Simulation summary

Crystal & Space group & Functional & Bulk modulus K [GPa] & lab value \\
\hline
Ca2CoNi2As3 & Immm & r²SCAN & 90 & - \\
yttrium digermanate & C2/m & r²SCAN & 132 & - \\
Au$_{2}$Co$_{13}$ & P-1 & r²SCAN & 190 & - \\
Sn23Ge8RuTe32 & Cm & r2SCAN+rVV10 & 37 & - \\
InRbH$_{2}$ & Cmcm & r2SCAN+rVV10 & 17 & - \\
Ru4Al3B2 & P4/mmm & r²SCAN & 241 & - \\
Sc$_{4}$AsSe$_{3}$ & I4/mmm & r²SCAN & 88 & - \\
In$_{7}$Rb & R-3m & r²SCAN & 29 & - \\
CuPdMg$_{3}$ & Cmcm & r²SCAN & 68 & - \\
NiMgLa$_{2}$O$_{6}$ & R-3 & r2SCAN+U+rVV10 & 174 & - \\
ZnBe2Te3 & Imm2 & r2SCAN+rVV10 & 58 & - \\
HP-bismuth sesquioxide & - & r2SCAN+rVV10 & 52 & bulk modulus 32.8 GPa (equation of state from high-pressure diffraction) \\
AlNbHf$_{2}$ & Cmcm & r²SCAN & 127 & - \\
MnPd12Cu6 & R-3 & r²SCAN & 172 & - \\
Y$_{5}$Si$_{4}$ & Pnma & r²SCAN & 78 & - \\
Pt$_{5}$Ir & P-3m1 & r²SCAN & 288 & - \\